When MnGa (Cmcm) is calculated with HISS (remark: without LO-TO splitting), the top zone-centre optical mode is 222 cm-1.
We ran HISS on Cu₃Ag (P6̄m2) (remark: without LO-TO splitting) and found that its top zone-centre optical mode is 219 cm-1.
When ZrNbAlC (P6₃mc) is calculated with SevenNet-0 (machine-learned potential) (remark: without LO-TO splitting), the top zone-centre optical mode is 532 cm-1.
We ran r²SCAN on BiNbO₄ (C2/c) (biaxial ε_∥ = -1%, (001) plane) (remark: without LO-TO splitting) and found that its top zone-centre optical mode is 753 cm-1. As measured, unstrained BiNbO4 (Pnna) has a highest zone-centre phonon of 894 cm⁻¹ (powder, Raman scattering at room temperature).
We ran HSEsol on Sr2ScRuO6 (Fm-3m) (remark: not the ground state; without LO-TO splitting) and found that its top zone-centre optical mode is 873 cm-1.
We ran PET-OMat-S (machine-learned potential) on YCuOSe (P4/nmm) (remark: without LO-TO splitting) and found that its top zone-centre optical mode is 509 cm-1.
When WVSiGe₃ (Amm2) is calculated with GGA-PBEsol (remark: without LO-TO splitting), the top zone-centre optical mode is 324 cm-1.
When CsRbAu₂O₄ (Amm2) (at p = 3 GPa) is calculated with r²SCAN (remark: without LO-TO splitting), the top zone-centre optical mode is 624 cm-1.